DFT results

Formula	Symmetry	System	Functional	Remark	Result	measured
Sn4Mg4Cu11SbPo4Te16	No. 121	-	r2SCAN+rVV10	-	average volume per atom 30 Å3/atom	-
Al6Cu7Co	No. 166	-	r²SCAN	-	K0 149 GPa	-
ZnCo2	No. 139	-	r²SCAN	-	density 8.77 g/cm3; E_hull (compound itself excluded from the hull) 50 meV atom⁻¹; cohesive energy 3.63 eV atom⁻¹; Fermi-level density of states 0.52 per eV per atom	-
YAlO3 (yttrium orthoaluminate)	No. 167	-	r²SCAN	-	enthalpy of formation -3.6 eV atom⁻¹	YAlO3 (perovskite, Pnma): formation enthalpy = -1813.4 kJ/mol, or -3.7589 eV/atom (298 K)
Hf2MnN4	No. 194	-	r²SCAN	the magnetic order is undecided	max. atomic moment 2.72 μB; net magnetization 0.44 T; absolute spin polarisation at the Fermi level 85 %; energy by which FM order is favored over the best competing order 2 meV per magnetic atom	-
Pt3Mg	No. 221	-	PBEsol	-	enthalpy of formation -0.6 eV atom⁻¹	formation enthalpy = -178 kJ/mol (at 298 K, by solution calorimetry)
Ga3FeZn8O9N3	No. 1	(110) facet	r²SCAN	-	surface formation energy 1.1 J/m^2	-
NiAs-type vanadium monotelluride	No. 194	(10-12) facet	r2SCAN+rVV10	-	ionization potential (IP) 4.2 eV	-
WZnCaO5	No. 12	-	r²SCAN	-	K0 48 GPa	-
C17O31S3	No. 1	-	r2SCAN+rVV10	-	K0 9 GPa	-
CuCd26Se26At	F-43m	-	HSEsol	-	average volume per atom 28 Å3/atom	-
CaSrBaLi4Si2N6	No. 1	-	r²SCAN	-	K0 78 GPa	-
Al3GaRu2Co2	No. 129	-	r²SCAN	-	total magnetic moment per atom 0.0 μB per atom	-
CdV2O4(OH)2	Pnma	-	r²SCAN	-	computed energy band gap 0.6 eV	-
Fe11Mn9Ge12	No. 38	hydrogen interstitial defect (H_i)	r²SCAN	-	binding energy of a single interstitial H atom -0.09 eV; partial atomic volume of a single added H atom 0.0 Å³; ΔM_tot of the cell on adding one H atom -0.59 μB; decrease in total magnetic moment on adding one H atom 0.59 μB	-
Lu15Ti7WO39(OH)	P1	-	r2SCANh	-	average volume per atom 14 Å3/atom	-
Mo2FeBa3O12	No. 15	-	r²SCAN	-	average volume per atom 16 Å3/atom	-
Ge2TeI2	R-3m	-	r2SCAN+rVV10	-	computed energy band gap 1.3 eV	-
GaInAs2	No. 112	-	r2SCAN+rVV10	-	density 5.52 g/cm3; E_hull (compound itself excluded from the hull) 16 meV atom⁻¹; cohesive energy 3.33 eV atom⁻¹	-
HgNa2GeO4	No. 15	-	r²SCAN	-	r2SCAN-calculated ε_inf 3.46	-
IrInS3	No. 160	-	optB86b-vdW	-	density 6.38 g/cm3; E_hull (compound itself excluded from the hull) 89 meV atom⁻¹	-
KSbF5	No. 1	-	r2SCAN+rVV10	-	K0 19 GPa	-
ZrScGe2	No. 13	-	r2SCAN+rVV10	-	total magnetic moment per atom 0.0 μB per atom	-
Sn2ZnCdO6	No. 146	-	r²SCAN	-	K0 155 GPa	-
2H-vanadium ditelluride	No. 194	-	HSE06	-	computed direct gap Eg^dir 1.09 eV	-
Zr5Y2O13	No. 1	-	a learned potential, on a structure that the potential relaxed and DFT didn't	-	volume after relaxation with a machine-learning interatomic potential instead of DFT 11.86 Å3/atom; energy of formation ΔEf from a machine-learned interatomic potential at the geometry optimized with that potential rather than DFT -3.881 eV atom⁻¹; ΔE_MLIP vs. competing phases (MLIP-relaxed, not DFT-relaxed) 6 meV atom⁻¹	-
CuNbO3	R3c	(02-21) surface	r²SCAN	-	surface formation energy 0.8 J/m^2	-
Bi2BaO6	No. 62	-	HSE06	-	enthalpy of formation -1.3 eV atom⁻¹	-
Tl2Ga2Se3S	C2/c	-	r²SCAN	-	average volume per atom 28 Å3/atom	-
TiHf5N5	No. 12	-	r²SCAN	-	crystal elongation from the Wulff construction 1.01; flatness of the crystal's equilibrium form 1.03; area fraction of the dominant facet family in the Wulff shape 33 %; mean specific surface energy of the Wulff polyhedron 1.68 J/m^2; formation energy of a 5-nanometer particle -1.533 eV atom⁻¹; Wulff shape sphericity Ψ 0.82	-
Ni13Th3B2	No. 191	-	r²SCAN	-	modulus of rigidity (G) 76 GPa; Young's modulus 199 GPa	-
AlPt2Ca	No. 194	-	PBEsol	-	density 10.16 g/cm3; E_hull (compound itself excluded from the hull) 144 meV atom⁻¹; Fermi-level density of states 0.36 per eV per atom	-